DFT results

- TiSnSe$_{4}$ (titanium tin selenide) (space group P222$_{1}$): r2SCAN meta-GGA (remark: doubtful) hole effective mass (harmonic mean over directions) 1.743 m₀
- RbPCl6 (space group C2/m): AM05 average volume per atom 33 Å³/atom
- Zr-Pd-Cu-Sn compound ZrPdCuSn (space group F$\bar{4}$3m): HSE12s average volume per atom 17 Å³/atom
- Rb$_{2}$PbCl$_{6}$ (rubidium lead chloride) (space group P$\bar{3}$m1): mBEEF (remark: doubtful) hole effective mass (harmonic mean over directions) 2.602 m₀
- LaFeSi$_{3}$ (lanthanum iron silicide) (space group I4mm): WC average volume per atom 17 Å³/atom
- Al$_{4}$PAsSb$_{2}$ (space group R3m): PET-MAD-S 1.6 (machine-learned potential) formation energy per atom -0.4 eV per atom
- CsRbK$_{2}$ZnAs$_{2}$ (space group R3m): PET-OMat-S (machine-learned potential) average volume per atom 42 Å³/atom
- Ag$_{4}$Au$_{4}$Ge (silver gold germanide) (space group I4/mmm): HSE06 hybrid DFT (remark: doubtful) near-Fermi-level density of states (DOS, window half-width ≈ 0.2 eV) 0.215 states/eV per atom
- Mg$_{2}$TaN$_{3}$ (magnesium tantalum nitride) (space group Cmc2$_{1}$): RPA@r2SCAN formation energy per atom -1.2 eV per atom
- In$_{2}$SnF$_{4}$ (indium tin fluoride) (space group I4/mmm), constrained to the In$_{2}$PbF$_{4}$ lattice: HSE06 hybrid DFT calculated smallest direct gap 2.888 eV
- Hf-Au compound HfAu$_{2}$ (space group P6/mmm), constrained to the HfCu$_{2}$ lattice: N12 (remark: without LO-TO splitting) highest optical phonon frequency at Γ 277 cm⁻¹
- Ag-Pb-Bi compound AgPbBi (space group C2/m): DFT (PBEsol) (remark: doubtful: the cells may differ in a second way, such as a distortion that only some of them made, so their differences needn't come from the stated change; without LO-TO splitting) highest optical phonon frequency at Γ 115 cm⁻¹
- Pb$_{2}$GeTe$_{2}$F$_{2}$ (space group P$\bar{4}$m2): PBEsol+SOC (remark: doubtful: the cell is unstable against strain in DFT) elastic stiffness c11 65.19 GPa, elastic stiffness c12 37.58 GPa, elastic stiffness c13 39.52 GPa, elastic stiffness c33 61.42 GPa, elastic stiffness c44 -104.1 GPa
- PdFeOTe (space group P4/nmm), at 4.5 GPa: mBEEF (remark: doubtful: it relaxed to a cell whose proportions differ from the given one's by over 8%) magnetic moment per atom 1.1 μ_B/atom
- ZnCd$_{3}$SSe$_{2}$Te (space group Cm), under uniaxial strain of +1% in the [010] direction: PET-OMat-S (machine-learned potential) average volume per atom 29 Å³/atom
- ordered In$_{0.75}$Ga$_{0.25}$S (space group R3m): r2SCAN+D3(BJ) (remark: without LO-TO splitting) highest optical phonon frequency at Γ 315 cm⁻¹
- Mg-Au-Zn-In compound MgAu$_{2}$ZnIn (space group P3m1): DFT (PBEsol) average volume per atom 19 Å³/atom
- MgAlB$_{4}$ (magnesium aluminum boride) (space group P6/mmm), superlattice with 2/2 periodicity: HISS near-Fermi-level density of states (DOS, window half-width ≈ 0.4 eV) 0.091 states/eV per atom
- VMoGe$_{4}$ (vanadium molybdenum germanide) (space group C2/m): SevenNet-0 (machine-learned potential) B$_{0}$ 149 GPa
- BaHOAt (space group C2/m): AM05 average volume per atom 29 Å³/atom
- Au$_{2}$Ag$_{8}$InSb (gold silver indium antimonide) (space group C2/m), under 5 GPa: PET-MAD-S 1.6 (machine-learned potential) average volume per atom 18 Å³/atom
- MgCdSSe (space group R3m), biaxial ε$_{∥}$ = -2.25%, (0001) plane: DFT (PBEsol) average volume per atom 25 Å³/atom
- YHfN2 (space group R-3m): MS-PBEl formation energy per atom -1.7 eV per atom
- Pt-Pd-Li-Cu compound Pt$_{4}$Pd$_{6}$LiCu (space group I4/mmm): HSE06 hybrid DFT average volume per atom 14 Å³/atom
- ordered Mg$_{0.75}$Zn$_{0.25}$O (space group P3m1), +2% strain along the [0001] axis, no transverse cell relaxation: BLYP ΔE vs. the undeformed cell 3.055 meV per atom, uniaxial normal stress (compression negative) 3.784 GPa
- Mg2GeO4 (space group Fd-3m), +3.6% uniaxial strain along [001], other dimensions held: DD-r2SCANH calculated bandgap energy 6.5 eV [observed: Mg2GeO4 (spinel, Fd-3m): optical gap 5.1 eV (film, spectroscopic ellipsometry)]
- TaAlF$_{6}$ (tantalum aluminum fluoride) (space group Fm$\bar{3}$m): HSE06 hybrid DFT effective mass of electrons 2.77 m₀
- Ti$_{2}$CGe MAX phase (space group P6$_{3}$/mmc), biaxial ε$_{∥}$ = +1%, (10$\bar{1}$0) plane: r2SCAN+D3(BJ)-ATM near-Fermi-level density of states (DOS, window half-width ≈ 0.2 eV) 0.391 states/eV per atom, ΔE vs. the undeformed cell 2.971 meV per atom, average in-plane stress (tensile positive) 3.531 GPa
- ordered Sr$_{0.25}$Ba$_{0.75}$S (space group Cmmm): DFT (PBEsol) average volume per atom 31 Å³/atom
- Ba-Bi compound Ba$_{2}$Bi$_{3}$ (space group Immm): DFT (PBEsol) average volume per atom 38 Å³/atom [observed: volume 38.43 Å³/atom (293 K, diffraction)]
- HgGa$_{2}$S$_{2}$Se$_{2}$ (space group C2), under 2 GPa: mTASK calculated smallest direct gap 2.479 eV
- BaSrTaNbO$_{7}$ (space group P1): DFT (PBEsol) (remark: doubtful: it relaxed to a cell whose proportions differ from the given one's by over 8%) formation energy per atom -2.9 eV per atom